DFT results

Crystal & Symmetry & System & Method & Remark & Result & measured \\
\hline
GaIn$_{6}$AlN$_{8}$ & P3m1, no. 156 & - & r²SCAN & - & hole effective mass (harmonic mean over directions) 0.201 m0 & - \\
Co$_{5}$Ti & Cmmm, no. 65 & lattice parameters set to TiIr$_{5}$ values & r²SCAN & doubtful & lowest optical-branch frequency at the BZ center (negative for an imaginary mode) 93.24 cm⁻¹ & - \\
Ti$_{6}$Si$_{2}$P & P$\bar{6}$2m, no. 189 & - & PBEsol & - & lowest optical-branch frequency at the BZ center (negative for an imaginary mode) 166.6 cm⁻¹; phonon-induced electrical resistivity parallel to the basal plane at room temperature 57.24 μΩ cm; phonon-limited resistivity along the c axis at room temperature 14.30 μΩ cm; electron-phonon coupling strength λ 0.143; average distance an electron travels between collisions at room temperature 10.23 nm & - \\
Mg2Cd4TeSSe4 & C2/m & - & AM05 & - & calculated band gap 0.00 eV & - \\
Co$_{8}$B$_{3}$C & P422, no. 89 & - & HISS & doubtful: the cell isn't fully relaxed & N(E) within ~0.4 eV of E$_{F}$ 0.167 states/eV per atom; spin polarization P close to the Fermi level 24.43 %; max. atomic spin moment m$_{s}$ 1.758 μB & - \\
Fr$_{4}$ClBr$_{3}$ & Pm$\bar{3}$m, no. 221 & - & r²SCAN+SOC & - & hole effective mass (harmonic mean over directions) 1.273 m0 & - \\
ZrRuTe & F-43m & - & PET-OMat-S (machine-learned potential) & - & G$_{Hill}$ 68.71 GPa; VRH Young's modulus 172.8 GPa; C$_{11}$ 211.3 GPa; C$_{12}$ 72.24 GPa; C$_{44}$ 68.17 GPa; Hill-averaged Poisson ratio 0.257 & - \\
Pd2SSe & P-4m2 & - & LDA & - & calculated band gap 0.00 eV & - \\
Pb$_{3}$Zn$_{2}$BaS$_{6}$ & C2/m, no. 12 & - & r²SCAN+SOC & - & calculated E$_{g}$ (direct) 1.018 eV & - \\
TlAgI$_{2}$ & I4/mcm, no. 140 & at a pressure of 3 GPa & optPBE-vdW & - & average volume per atom 31.6 A^3/atom & TlAgI2 (I4/mcm) at ambient pressure: volume = 33.30 Å³/atom (diffraction) \\
NaLi3Sr2S4 & Cm & - & HISS+SOC & - & calculated band gap 4.74 eV & - \\
AlGa$_{2}$Tl$_{2}$Sb$_{5}$ & R3m, no. 160 & - & PET-OMAD-S (machine-learned potential) & without LO-TO splitting & highest optical phonon frequency at Γ 302 cm⁻¹ & - \\
SC16 GaAs & - & under uniaxial strain of +2% in the [001] direction & r²SCAN & - & mass density 5.628 g/cc; average nearest-neighbour interatomic distance 2.418 Å; shortest bond length from As to its first coordination sphere 2.418 Å; distance from arsenic to the furthest atom in its first coordination sphere 2.534 Å; ⟨ε$_{⊥}$⟩ -0.393 % & unstrained GaAs (F-43m): density = 5.3169 g/cm³ (single crystal, 298 K) \\
RhMnHf$_{2}$ & P4/mmm, no. 123 & under uniaxial strain of +1.6% in the [110] direction & HSE06 & - & average volume per atom 16.5 A^3/atom & - \\
TlRbGe$_{2}$Cl$_{6}$ & R3, no. 146 & - & HSE06 & - & bulk modulus 3 GPa & - \\
AlN & Fm$\bar{3}$m, no. 225 & +2.4% equibiaxial strain in (001), other strain components zero & HSE06 & - & calculated E$_{g}$ (direct) 6.491 eV & AlN (F-43m): smallest direct gap = 5.93 eV (film, spectroscopic ellipsometry) \\